First-principles data

Within BEEF-vdW, ordered In0.75Ga0.25As (P-4m2, #115) (-0.75% biaxial strain in the (110) plane) is found to have a volume of 28.5 A^3/atom.

Within SCAN, ordered PtGe0.5Si0.5 (Pmn2_1, #31) is found to have a volume of 15.3 A^3/atom.

Within mBEEF, MgZn5O6 (P-3m1, #164) (+0.5% uniaxial strain along [0001]) is found to have a volume of 9.9 A^3/atom.

Within HSEsol, Ga6P3Sb2As (Cm, #8) is found to have a volume of 22.8 A^3/atom.

Within vdW-DF2, AlInSbBi (Pmm2, #25) (-0.8% biaxial strain in the (010) plane) is found to have a volume of 37.4 A^3/atom.

Within WC, B2 PdIn is found to have a volume of 17.2 A^3/atom.

Within DFT-PBEsol, MgZn2O3 (P3m1, #156) (at 20 GPa) is found to have a volume of 10.6 A^3/atom.

YZrCu (P4/nmm, #129) was studied in DFT-r2SCAN, where its volume equals 22.6 A^3/atom.

hexagonal CdS was studied in DFT-r2SCAN, where its volume equals 25.4 A^3/atom. When it is measured, the volume is 25.12 Å³/atom (diffraction).

Sc2GaN3 (I4/mmm) (at 9 GPa) was studied in DFT-HSE06, where its volume equals 10.4 A^3/atom.

Within PET-OMAD-S (machine-learned potential), ordered Sc0.5Al0.5N (R3m, #160) (at 3 GPa) is found to have a volume of 12.1 A^3/atom.

Ta2W2Nb (C2/m, #12) was studied in DFT-PBEsol, where its volume equals 16.7 A^3/atom.